Computed values

Calculations on orthorhombic Hf$_{3}$V$_{2}$In$_{3}$ (space group Immm) with MACE-MPA-0 (machine-learned potential) yield a cell volume per atom of 19.8 Å^3/atom.
Calculations on tetragonal Mn$_{4}$Pd$_{3}$Ni (space group I4/mmm) with MACE-MPA-0 (machine-learned potential) (remark: doubtful: it relaxed to a cell whose proportions differ from the given one's by over 8%) yield an E$_{f}$ of -0.17 eV/atom.
Calculations on RhPt3 (space group Pm-3m) (+2.4% biaxial strain in the (001) plane) with DFT-HSE06 yield a cell volume per atom of 14.9 Å^3/atom.
With DFT-r2SCAN, we obtain for rhombohedral AuTaF$_{6}$ (space group R$\bar{3}$) (remark: doubtful) an orientationally averaged effective hole mass (harmonic average) of 2.859 mₑ.
With MGGAC, we obtain for Y2Ga2Se (space group R-3m) (+3% biaxial strain in the (0001) plane, other dimensions held) a calculated energy band gap of 0.00 eV.
Calculations on monoclinic C$_{2}$H$_{6}$Zn (space group P2$_{1}$/c) (at 4 GPa) with rVV10 yield an orientationally averaged effective hole mass (harmonic average) of 1.646 mₑ.
With DFT-HSE06, we obtain for orthorhombic CO$_{2}$ (space group Cmce) a conduction-band effective mass of 0.71 mₑ.
Calculations on tetragonal LaCoAs (space group I4$_{1}$md) with OFR2 yield an E$_{f}$ of -0.93 eV/atom.
With rev-vdW-DF2, we obtain for trigonal Pb$_{7}$SiC$_{4}$ (space group P3m1) a DOS within ~0.4 eV of E$_{F}$ of 0.317 states/eV per atom.
Calculations on Al2Se3 (space group I41md) with DFT-HSE06 yield a density ρ of 3.465 g cm⁻³, a mean nearest-neighbour (NN) spacing of 2.368 Å, a cell length a of 7.087 Å, a unit cell dimension c of 11.10 Å and a mean first-shell distance ⟨R⟩ for the Se site of 2.410 Å. Experimentally, Al2Se3 (defect wurtzite, P63mc) has a density of 3.91 g/cm³.
Calculations on PdPt3In4 (space group Im-3m) with DFT (LDA) yield a calculated energy band gap of 0.00 eV.
Calculations on MgCdHgSe3 (space group C2221) with MN12-SX yield a calculated energy band gap of 1.49 eV.
Calculations on tetragonal MgPdGa (space group I4mm) with DFT-PBEsol yield a softest optical mode frequency at q = 0 (negative if unstable) of 142.7 cm⁻¹.
With DFT-HSE06, we obtain for D022 VAl$_{3}$ (+2% biaxial strain in the (110) plane, other dimensions held) a DOS within ~0.2 eV of E$_{F}$ of 0.119 states/eV per atom, an elastic strain energy of 11.88 meV atom⁻¹ and a mean in-plane stress σ$_{∥}$ (positive = tensile) of 6.370 GPa.
Calculations on triclinic C$_{2}$H$_{6}$N$_{10}$S$_{2}$ (space group P$\bar{1}$) (at 4.5 GPa) with HSE06+D3(BJ) (remark: doubtful: the cell isn't fully relaxed) yield a calculated energy band gap of 3.05 eV.
With PET-OMat-S (machine-learned potential), we obtain for tetragonal ScZr$_{4}$TiPb$_{4}$ (space group P4/m) a softest optical mode frequency at q = 0 (negative if unstable) of 68.49 cm⁻¹.
Calculations on triclinic C$_{10}$H$_{2}$CuF$_{12}$O$_{4}$ (space group P$\bar{1}$) (at 3 GPa) with rVV10 yield a cell volume per atom of 10.0 Å^3/atom. Experiment gives C10H2CuF12O4 (P-1) at ambient pressure a volume of 12.02 Å³/atom (100 K, diffraction).
Calculations on CV2 (space group P-3m1) (-1.2% uniaxial strain along [0001]) with HISS yield a DOS within ~0.2 eV of E$_{F}$ of 0.266 states/eV per atom, a mean Fermi velocity ⟨v$_{F}$⟩ of 3.251 10⁵ m/s, an elastic strain energy of 2.470 meV atom⁻¹ and a uniaxial stress σ (positive in tension) of -6.539 GPa.
With SevenNet-0 (machine-learned potential), we obtain for monoclinic Ca$_{2}$Au$_{2}$Ga$_{3}$Al (space group Cm) (at 8 GPa) a cell volume per atom of 18.5 Å^3/atom.
With DFT-r2SCAN, we obtain for tetragonal FeCo$_{3}$Zn$_{4}$ (space group P4/mmm) (+3% biaxial strain in the (001) plane) a net spin moment of 0.85 μ_B/atom.
Calculations on β-RbCrCl$_{3}$ with DFT-PBEsol yield a net spin moment of 0.80 μ_B/atom.
Calculations on monoclinic MnAg$_{2}$ (space group C2/m) (+1.5% biaxial strain in the (010) plane) with PBEsol+DMFT yield a largest long-lived d-shell local moment in the paramagnetic state of 3.792 Bohr magnetons and a maximum instantaneous local moment of a d shell of 3.873 Bohr magnetons.
With DFT-PBEsol, we obtain for orthorhombic La$_{2}$FeRhGe$_{4}$ (space group Amm2) (+0.75% biaxial strain in the (010) plane) a cell volume per atom of 19.6 Å^3/atom.
With GFN1-xTB (tight binding), we obtain for rhombohedral MgPb$_{3}$Se$_{2}$Te$_{2}$ (space group R3m) a softest optical mode frequency at q = 0 (negative if unstable) of 48.08 cm⁻¹.